formula & symmetry & case & theory & mean atomic volume [Å^3/atom] & experiment \\
\hline
ordered SnS0.5Se0.5 & Amm2 & -1% biaxial strain parallel to (001) & DFT (LDA) & 23.2 & - \\
ZnGeO3 ilmenite & - & - & rigid-ion Morse (force field) & 9.7 & - \\
Ba2BiTaO6 & R-3 & - & SevenNet-l3i5 (machine-learned potential) & 16.2 & - \\
CdV2O6 & Fm-3m & - & PET-MAD-S 1.6+D3(BJ) (machine-learned potential) & 11.2 & CdV2O6 (C2/m): volume 12.01 Å³/atom (diffraction) \\